Calculated properties

| formula | symmetry | system | functional | result | experimental value |
|---|---|---|---|---|---|
| Ni2AsPo2 | P63/mmc | - | r2SCAN+rVV10, from the optical spectrum | Drude plasma frequency 5.03 eV | - |
| fluorite-type In2Pt | - | - | GGA-PBEsol | electron-phonon resistivity ρ_e-ph at room temperature in the lowest-resistivity direction (SOC included) 6.36 μΩ cm; ρ_max/ρ_min over crystal directions (SOC included) 1; electrical resistivity due to phonon scattering at 77 K in the Ziman approximation, with spin-orbit interaction 1.27 μΩ cm; phonon-limited (1/ρ)(dρ/dT) at room temperature (with SOC) 0.35 % per K; Drude relaxation time at room temperature with spin-orbit coupling 13.6 fs; plasma frequency (PBEsol+SOC) 7.51 eV | - |
| KrCl2 | Ibam, #72 | - | HSE | calculated minimum direct band gap 3.81 eV | - |
| Sr3AsN | Cmcm | - | r2SCAN+rVV10 | theoretical density 4.47 g/cc; energy above the lowest-energy combination of other phases 123 meV per atom; energy of cohesion 3.75 eV per atom | - |
| LiF | R3m, #160 | - | r²SCAN | theoretical density 2.19 g/cc; energy above the lowest-energy combination of other phases 33 meV per atom; energy of cohesion 4.37 eV per atom | LiF (Fm-3m): density = 2650 kg/m³ (298 K), cohesive energy = 850 kJ/mol, or 4.4 eV per atom |
| In2IBr | Amm2 | - | r2SCAN, of the electrons alone | birefringence 0.325; index of refraction 2.901 | - |
| β-ZrNI | - | temperature: 300 | r2SCAN+rVV10 | τ_4ph⁻¹/τ_tot⁻¹ for heat-carrying modes (r2SCAN-BTE, T = 300 K) 5 %; Λ at κ_cum/κ_L = 0.5 (r2SCAN phonon BTE, 300 K) 72.4 nm | - |
| HgHo | Pm-3m, #221 | - | r²SCAN | electrical resistivity due to phonon scattering at room temperature in the direction of highest conductivity, calculated with r²SCAN 33.13 μΩ cm; ratio of the largest to the smallest principal resistivity calculated with r2SCAN 1; phonon contribution to the electrical resistivity at 77 K (Ziman formula) 7.58 μΩ cm; temperature coefficient of the phonon-limited resistivity at room temperature in r2SCAN 0.339 % per K; r2SCAN Drude scattering time τ at room temperature 6.1 fs; plasma energy ħω_p (r2SCAN) 4.94 eV | - |
| NbMoBeB2 | Cmcm | - | r²SCAN | volume 10 Å³/atom | - |
| TaSmBa2O6 | R-3, #148 | - | r2SCAN, of the electrons alone, at long wavelengths | index of refraction 2.076; birefringence 0.018 | - |
| NaBa4B3N6 | Im-3m | - | r²SCAN | volume 18 Å³/atom | volume = 17.72 Å³/atom (diffraction) |
| MgTeO4 | I41md | - | r²SCAN | volume 11 Å³/atom | - |